Simulation summary

Calculations on CrNiO₄ (#12) with PBE+D3(BJ) yield an average layer-to-layer distance of 4.453 Å. With r²SCAN, we obtain for an indium atom occupying a germanium lattice site (In_{Ge}) (site 2 of 2) in Ge₃N₄ (#159) (site fraction 1/12) (remark: doubtful: it includes the strain energy of another functional's geometry) a substitution energy of 2.97 eV. Calculations on C₃Ta₂Zr (#164) with r2SCAN+rVV10 yield an electronic DOS in a window of about ±0.4 eV centered on the Fermi energy of 0.283 states/eV per atom. With PBE+D3(BJ), we obtain for ordered W₀.₅Mo₀.₅Se₂ (#51) a calculated E_gap of 0.75 eV. Measurements on W0.5Mo0.5Se2 (monolayer, P63/mmc) find an optical gap of 1.63 eV (monolayer, 12 K, photoluminescence).